Calculated properties

According to BEEF-vdW, B2 PdAl (space group Pm3̄m) has a heat of formation of -0.8 eV/atom. When PdAl (phase not stated) is measured, the formation enthalpy is -180 kJ/mol. According to HSEsol, NaLiHSiB3O8 (space group P21/c) has a bulk modulus B0 of 57 GPa. At the DFT (PBE) level, pyrophanite (MnTiO3) (space group R-3) shows a Mn spin moment of 3.92 Bohr magnetons. When MnTiO3 (R-3) is measured, the ordered moment is 4.55 μB (I, for Mn, neutron diffraction). At the DFT-LDA level, cubic La₃S₄ (space group I4̄3d) shows a mean atomic volume of 22 Å^3/atom. Experiment gives it a volume of 23.76 Å³/atom (diffraction). At the DFT-LDA level, CaGa2O4 (space group Pna21) shows a calculated Eg of 3.2 eV. According to LAK, pyrochlore Yb₂Ti₂O₇ has a cell parameter a of 10.093 Å. As measured, it has a = 10.03 Å (pyrochlore). At the DFT (PBE) level, pyrite-type MnTe₂ shows a cell parameter a of 6.619 Å. When it is measured, a = 6.95 Å (C2 (pyrite type), diffraction). According to r²SCAN+rVV10, Hf5Sn3 (space group P63/mcm) has an E_coh of 5.95 eV/atom. According to vdW-DF2, InCl3 (space group C2/m) has a calculated Eg of 2.7 eV. According to RPBE, BaLa2ZnO5 (space group I4/mcm) has a cell parameter a of 7.013 Å and a c lattice constant of 11.830 Å. Experimentally, it has a = 6.909, c = 11.591 Å (diffraction). According to r2SCAN meta-GGA, monoclinic NiPS₃ (space group C2/m) (remark: in its own antiferromagnetic order) has a magnetization M of 0.0 Bohr magnetons per atom. According to B3LYP, monoclinic Tl₂TeI₆ (space group P2₁/c) (remark: it relaxed far from the starting structure) has a cell parameter a of 8.313 Å, a cell parameter along the b axis of 9.305 Å, a c lattice constant of 14.195 Å and a lattice angle β of 124.29 °. In the lab, it shows a = 7.765, b = 8.174, c = 13.756 Å (X-ray powder diffraction, on the paper's own axes).